formula  space group  case  theory  remark  mean atomic volume [Å3/atom]  experiment
CdSn5O6  Pmm2  -1.5% (001) biaxial strain  DFT-LDA  -  16.2  -
Ti2NbMoS8  P3m1  -  PBE+D3(BJ)  -  18.1  -
Ti2NbN3  P-3m1  -1.5% axial strain in the [0001] direction  PET-OMat-S (machine-learned potential)  -  10.0  -
Ag6AlPb  Pmm2  -  GGA-PBE  -  19.0  -
Ru4Ge3C  R3  -  GGA-PBE  -  13.9  -
bct Sn  I4/mmm  -  PET-OMAD-S (machine-learned potential)  -  26.2  volume = 29.51 Å³/atom (diffraction)
GeSi2O6  C222  -  DFT-LDA  -  14.5  -
I-AuBr  I41/amd  +2% (110) biaxial strain  PBE+D3(BJ)  -  28.2  unstrained AuBr (I41/amd): volume = 27.85 Å³/atom (diffraction)
CaZnC2O6  R-3  -  r²SCAN+D3(BJ)-ATM  -  10.6  -
CsCuBr3  C2221  -1% biaxial strain in the (010) plane  PET-OMAD-S (machine-learned potential)  -  28.9  unstrained CsCuBr3 (C2221): volume = 30.98 Å³/atom (diffraction)
PtPdNi2  Cm  magnetic moments reversed on every other (100) plane  GGA-PBEsol  -  12.6  -
CuAu-type NiPt  -  treated as non-magnetic  RPBE  -  13.6  -
VW2  Fmmm  +0.8% (001) biaxial strain  RPBE  -  15.6  -
CuCr4VS8  F-43m  -1.5% (001) biaxial strain  MACE-MPA-0 (machine-learned potential)  not the ground state  17.6  -
Hf2VCN2  Imm2  -4.5% biaxial strain in the (010) plane  r²SCAN  not the ground state; doubtful  10.2  -
ZrMo3N4  P-3m1  -  r²SCAN  -  10.5  -
ordered PtPdGe0.5Sn0.5  Pmmm  -  SevenNet-l3i5 (machine-learned potential)  -  18.4  -
ordered Hf0.5Ti0.5O2  R-3m  pressurized to 15 GPa  GGA-PBEsol  -  9.4  -
SnSi3O8  R3m  -  SevenNet-l3i5 (machine-learned potential)  -  19.8  -
WTi3Si4  Pm  pressurized to 5 GPa  MACE-MPA-0 (machine-learned potential)  -  14.0  -
Pb6O  P-31c  -1% (0001) biaxial strain  GGA-PBE  -  28.8  -
ordered Mg0.5Zn0.5Sn2O5  Amm2  -  r²SCAN  -  13.1  -
LiNbO3-type InFeO3  R3c  +2% biaxial strain in the (11-20) plane  SevenNet-l3i5 (machine-learned potential)  not the ground state  12.0  unstrained InFeO3 (P63/mmc): volume = 11.67 Å³/atom (296 K, diffraction)
BeLa2Sb2Te  P-6m2  pressurized to 1.5 GPa  r²SCAN  -  37.5  -
MgCu3S4  P4mm  -  rev-vdW-DF2  -  18.2  -
CuFeP  P-62m  pressurized to 2 GPa  MACE-MPA-0 (machine-learned potential)  -  11.5  -
In3GaAl2N6  P3m1  -1.2% (11-20) biaxial strain  PET-OMat-S (machine-learned potential)  -  13.3  -
ordered In0.5Al0.5N  P4/mmm  -  LAK  -  10.9  -
ordered InP0.5Sb0.5  P-4m2  P-4m2 ordering, 67% unlike pairs  GGA-PBE  -  31.2  -
PbHfO3  Pnma  -  GGA-PBEsol  -  13.6  PbHfO3 (Pbam): volume = 14.10 Å³/atom (100 K, diffraction)
Hf2NbCN2  I4mm  -  PET-OMat-S (machine-learned potential)  -  11.7  -
ordered Mg1.5Zn0.5SnO4  R-3m  +1.6% axial strain in the [0001] direction  rigid-ion Morse (force field)  -  11.6  -